Benchmark for rock-salt RbCl (Fm-3m)

### Shear modulus
| source | value | notes |
|---|---|---|
| BEEF-vdW | 7.65 GPa | calculated |
| MS2 | 8.45 GPa | calculated |
| GGA-PBEsol | 8.41 GPa | calculated |
| HSE06 | 8.05 GPa | calculated |
| PBE0 | 8.04 GPa | calculated |
| rev-vdW-DF2 | 8.61 GPa | calculated |
| r²SCAN+D4 | 8.5 GPa | calculated |
| optB88-vdW | 8.65 GPa | calculated |
| r²SCAN | 8.35 GPa | calculated |
| B3LYP | 7.9 GPa | calculated |
| PBE+D3(BJ) | 8.22 GPa | calculated |
| GGA-PBE | 7.67 GPa | calculated |
| LDA | 9.77 GPa | calculated |
| vdW-DF3-opt2 | 8.85 GPa | calculated |
| expt. | 7.63 GPa | - |
| expt. | 7.5 GPa | cubic, 293 K, polycrystalline average calculated from single-crystal elastic data |
| expt. | 7.8 GPa | - |
| expt. | 7.61 GPa | rock salt, 298 K, Hill average from single-crystal stiffnesses, ultrasonic pulse |

### Grüneisen parameter at 300 K
| source | value | notes |
|---|---|---|
| PET-OMAD-S (machine-learned potential) | 1.565 | calculated |
| LDA | 1.482 | calculated |
| r²SCAN | 1.511 | calculated |
| GGA-PBEsol | 1.62 | calculated |
| PBEsol, quasi-harmonic to first order | 1.59 | calculated |
| GGA-PBE | 1.645 | calculated |
| expt. | 1.606 | rock salt, 295 K |
| expt. | 1.618 | rock salt, 300 K |

### Debye temperature
| source | value | notes |
|---|---|---|
| GGA-PBE | 167.7 K | calculated |
| HSE06 | 171 K | calculated |
| vdW-DF-cx | 161 K | calculated |
| r²SCAN | 174.1 K | calculated |
| vdW-DF3-opt2 | 167 K | calculated |
| PET-OMAD-S (machine-learned potential) | 173.7 K | calculated |
| r²SCAN+D4 | 166 K | calculated |
| LDA | 185.4 K | calculated |
| MS2 | 169 K | calculated |
| r²SCAN+rVV10 | 177 K | calculated |
| SevenNet-0 (machine-learned potential) | 162.2 K | calculated |
| PBE0 | 171 K | calculated |
| LAK | 173 K | calculated |
| GGA-PBEsol | 173.7 K | calculated |
| expt. | 157 K | NaCl type, diffraction, from X-ray Debye-Waller factors |
| expt. | 161.5 K | NaCl structure, from elastic constants |
| expt. | 165 K | - |
| expt. | 169 K | NaCl structure, 298 K, from elastic constants, from room-temperature elastic constants |

### Density
| source | value | notes |
|---|---|---|
| GGA-PBE | 2.671 g/cm³ | calculated |
| HSE06 | 2.72 g/cm³ | calculated |
| GGA-PBEsol | 2.867 g/cm³ | calculated |
| r²SCAN | 2.779 g/cm³ | calculated |
| r²SCAN+rVV10 | 2.86 g/cm³ | calculated |
| expt. | 2.76 g/cm³ | NaCl type |

### Young's modulus
| source | value | notes |
|---|---|---|
| PET-OMat-S (machine-learned potential) | 19.53 GPa | calculated |
| PBE0 | 20.5 GPa | calculated |
| vdW-DF2 | 22.1 GPa | calculated |
| optB86b-vdW | 21.9 GPa | calculated |
| BLYP | 18.5 GPa | calculated |
| r²SCAN | 21.5 GPa | calculated |
| PBE+D3(BJ) | 21.16 GPa | calculated |
| GGA-PBEsol | 21.59 GPa | calculated |
| MS2 | 21.7 GPa | calculated |
| SevenNet-0 (machine-learned potential) | 18.08 GPa | calculated |
| GGA-PBE | 19.51 GPa | calculated |
| RPBE | 16.2 GPa | calculated |
| LDA | 25.5 GPa | calculated |
| BEEF-vdW | 19.4 GPa | calculated |
| expt. | 19 GPa | polycrystal, 298 K |
| expt. | 19.73 GPa | NaCl structure, polycrystal, 298 K, Voigt-Reuss-Hill average of single-crystal constants, from single-crystal elastic constants |
| expt. | 21 GPa | cubic, polycrystal, 293 K |

### Lattice constant a
| source | value | notes |
|---|---|---|
| RPBE | 6.915 Å | calculated |
| rVV10 | 6.549 Å | calculated |
| BEEF-vdW | 6.764 Å | calculated |
| HSE06 | 6.659 Å | calculated |
| GGA-PBEsol | 6.543 Å | calculated |
| HSE06+D3 | 6.503 Å | calculated |
| r²SCAN | 6.614 Å | calculated |
| AM05 | 6.66 Å | calculated |
| LAK | 6.546 Å | calculated |
| LDA | 6.377 Å | calculated |
| revPBE+D3 | 6.666 Å | calculated |
| GGA-PBE | 6.699 Å | calculated |
| PBE0 | 6.655 Å | calculated |
| rev-vdW-DF2 | 6.57 Å | calculated |
| expt. | 6.581 Å | NaCl structure, 300 K |
| expt. | 6.54 Å | - |
| expt. | 6.59 Å | 293 K, X-ray back-reflection |